Crystal; Space group; Case; experiment; Method; Result
Ti3C2Sn MAX phase; P63/mmc; -; -; PET-OMAD-S (machine-learned potential); volume 13.0 Å^3/atom
orthorhombic perovskite lanthanum scandate; -; -; volume = 13.31 Å³/atom (diffraction); CHGNet 0.3.0 (machine-learned potential); volume 13.6 Å^3/atom
VO2; I4/mmm; +2% uniaxial strain along [001]; -; GGA-PBEsol; magnetization M 0.32 μB/atom
zirconium titanate; Cm, no. 8; uniaxially strained by +1.6% along [010]; unstrained ZrTiO4 (alloy, Pbcn): band gap = 3.65 eV (diffuse reflectance at room temperature); GGA-PBE; theoretical minimum vertical band gap 3.257 eV
scandium tantalate; P-4m2, no. 115; -; -; r²SCAN; theoretical minimum vertical band gap 3.398 eV
GeSi5N8; I-4, no. 82; -; -; HSE06@PBE; theoretical VBM–CBM gap 5.14 eV
MnMoAs2Cl2; Cm; +2.4% biaxial strain in the (001) plane; -; rev-vdW-DF2; "largest As–ligand distance in the first coordination shell 2.730 Å; out-of-plane strain ε_⊥ for the (001) orientation -3.740 %"
MgCd2ZnTe4; P3m1, no. 156; -; -; GGA-PBEsol; volume 32.5 Å^3/atom
cubic perovskite calcium zirconate; -; -; -; DFT-LDA; electron effective mass m* 0.50 m0
vanadium pentoxide; I4/mmm, no. 139; P = 2 GPa; V2O5 (Pmmn) at ambient pressure: volume = 12.80 Å³/atom (292 K, diffraction); PET-OMAD-S (machine-learned potential); volume 15.0 Å^3/atom
Sn3Si3C4Ge2; Cm, no. 8; -; -; PET-OMAD-S (machine-learned potential); formation energy 0.43 eV atom⁻¹
Sn3Si5; C2/c; -; -; PET-OMAD-S (machine-learned potential); elastic Debye temperature θ_D 314.6 K